compound	space group	system	functional	remark	result	experiment
Pt4SeS7	-	2D form	PBEsol	doubtful	valence band maximum below the vacuum level 6.32 eV	-
hcp Co	P63/mmc	(0001) surface, 17.8 Å film	rSCAN	-	net magnetization 1.73 μB/atom	-
Ge4TeSe3	R3m	-	LDA	-	B0 50 GPa	Ge4TeSe3 (alloy, P63mc): bulk modulus 20 GPa (synchrotron powder XRD in a diamond anvil cell)
TiN (0 0 1)	-	slab thickness = 16.8 Å	MEAM (force field)	-	surface energy σ 1.77 J/m²	-